Calculated properties

Q: What does r²SCAN, from the Fermi surface give for Sc2Rh5Sn (Pbam)?
A: The directionally averaged Drude plasma energy is 2.96 eV.

Q: What does r²SCAN, from the Fermi surface give for Ni4ZnGa3 (R3)?
A: The directionally averaged Drude plasma energy is 4.58 eV.

Task: estimate the r²SCAN, from the Fermi surface result for ErNiAl4 (Cmcm).
Answer: directionally averaged Drude plasma energy 4.45 eV

Task: estimate the r²SCAN, from the Fermi surface result for MnCo6Al5 (P-3m1).
Answer: directionally averaged Drude plasma energy 2.74 eV

Task: estimate the r²SCAN, from the Fermi surface result for HoIr (Pm-3m).
Answer: directionally averaged Drude plasma energy 3.85 eV

Q: What does r²SCAN, from the Fermi surface give for Mn3Al2Ge (P4/mmm)?
A: The directionally averaged Drude plasma energy is 3.47 eV.

Task: estimate the r²SCAN, from the Fermi surface result for CoAl4 (Cmmm).
Answer: directionally averaged Drude plasma energy 4.68 eV

Q: What does r²SCAN, from the Fermi surface give for TiRh2Cu (P4/mmm)?
A: The directionally averaged Drude plasma energy is 4.01 eV.

Q: What does r²SCAN, from the Fermi surface give for PdAl3 (P2_1/m)?
A: The directionally averaged Drude plasma energy is 5.37 eV.

Q: What does r²SCAN, from the Fermi surface give for FeGa2Al6 (P-62m)?
A: The directionally averaged Drude plasma energy is 4.85 eV.

Task: estimate the r²SCAN, from the Fermi surface result for MoAl6 (Cmcm).
Answer: directionally averaged Drude plasma energy 3.31 eV

Q: What does r²SCAN, from the Fermi surface give for FeB-type MnB (Pnma)?
A: The directionally averaged Drude plasma energy is 2.72 eV.

Q: What does r²SCAN, from the Fermi surface give for L12 Zr3Al?
A: The directionally averaged Drude plasma energy is 3.69 eV.

Task: estimate the r²SCAN, from the Fermi surface result for δ-Ni2Al3 (P-3m1).
Answer: directionally averaged Drude plasma energy 5.36 eV

Experiment gives NiSi (Pnma) a plasma energy of 3.8 eV (Drude fit to optical constants).
Task: estimate the r²SCAN, from the Fermi surface result for MnP-type nickel monosilicide (Pnma).
Answer: directionally averaged Drude plasma energy 5.43 eV

Q: What does r²SCAN, from the Fermi surface give for MnIr2Zn (Fm-3m)?
A: The directionally averaged Drude plasma energy is 4.13 eV.